First-principles data

formula	space group	system	functional	result	expt.
ordered Ga₀.₂Al₀.₈As	Imm2	neutral Alᵢ, 30-site supercell, all Δμ = 0 relative to the elemental phases	PET-OMat-S+D3(BJ) (machine-learned potential)	ΔE_f 3.21 eV	-
SrCu₂Ga	R-3m	Cd_Ga, doped with 25% cadmium	r2SCAN	DOS within ~0.4 eV of E_F 0.441 states/eV per atom	-
WMo2	Fmmm	-	r2SCAN	mean atomic volume 15.8 Å³/atom	-
wurtzite MgO(11-20) surface	-	13.2 Å thick	HSE06	computed bandgap energy 4.69 eV	bulk MgO (rock salt, Fm-3m): band gap = 7.83 eV